With r2SCAN, we obtain for Li2BeSiO4 (C2221) a V/N of 9 Å3/atom. Measurements on Li2BeSiO4 (Pc) find a volume of 8.88 Å³/atom (diffraction).
With PBE, we obtain for tetragonal CsRh₂Pb₂ (I4/mmm, #139) a magnetic moment of 0.0 μB/atom.
Calculations on BN: monolayer hexagonal BN with 1 B, 1 F and 1 O added, and 2 N removed, structure 792fed with PBEsol yield an energy relative to the starting structure of 0.50 eV.
With HSE06, we obtain for SrSn3S4 (Cm) a theoretical bandgap of 1.6 eV.